DFT results

Q: What does GGA-PBE give for Mn2STe in P2_1/m?
A: The minimum first-shell distance around Mn is 2.554 angstrom and the maximum first-shell bond length around manganese is 2.875 angstrom.

Task: estimate the SevenNet-0 (machine-learned potential) result for alpha-Mg3Bi2 in P-3m1.
Answer: arithmetic mean of the Voigt and Reuss shear moduli 9.62 GPa, Hill-averaged Young's modulus 25.96 GPa, c11 35.79 GPa, c12 23.62 GPa, c13 22.46 GPa and c33 51.33 GPa
In experiments on Mg3Bi2 (P-3m1), the shear modulus is 13.4 GPa (resonant ultrasound spectroscopy) and the Young's modulus is 36 GPa (by resonant ultrasound spectroscopy).

Task: estimate the DFT-LDA result for Hf3ZrN4 in Cmmm (at 6 GPa).
Answer: electronic DOS in a window of about ±0.2 eV centered on the Fermi energy 0.318 states/eV per atom

Q: What does GGA-PBE give for LaB6 in Pm-3m?
A: The electronic density of states at the Fermi level N(E_F) is 0.131 states/eV per atom.

Q: What does HSE06@PBE give for CdTe?
A: The calculated smallest direct gap is 1.255 eV.
Experimentally, it has a band gap of 1.44 eV (cubic, direct).

Q: What does GGA-PBEsol give for GaAl2BN4 in P3m1 (remark: without LO-TO splitting)?
A: The ω_max(Γ) is 1093 cm^-1.

Task: estimate the PET-OMAD-S (machine-learned potential) result for Cs6OBr4 in R-3c (-2.25% biaxial strain in the (10-10) plane).
Answer: average volume per atom 40 Å3/atom

Task: estimate the GGA-PBEsol result for InAlO3 in R32.
Answer: lowest zone-centre optic mode frequency (negative when imaginary) 149.3 cm^-1, mean electronic dielectric constant ε_∞ 4.128, directionally averaged long-wavelength refractive index 2.032 and double refraction (n_e − n_o) -0.077

Task: estimate the GGA-PBE result for Ba3ZnP2S in P4/mmm.
Answer: ΔH_f -1.2 eV/atom

Task: estimate the PBEsol+D3(BJ) result for In3GaSe4 in P3m1.
Answer: calculated energy band gap 0.3 eV

Q: What does GGA-PBEsol give for MnFeP in P4/nmm?
A: The electronic DOS in a window of about ±0.4 eV centered on the Fermi energy is 0.790 states/eV per atom and the max. atomic spin moment m_s is 2.419 μ_B.
When MnFeP (Pnma) is measured, the ordered moment is 2.6 μB (for Mn).

Q: What does WC give for PbCd2SSe2 in P-3m1 (under biaxial strain of +3.6% in the (0001) plane, other dimensions fixed)?
A: The E_strain is 26.98 meV per atom and the mean in-plane stress (negative in compression) is 4.693 GPa.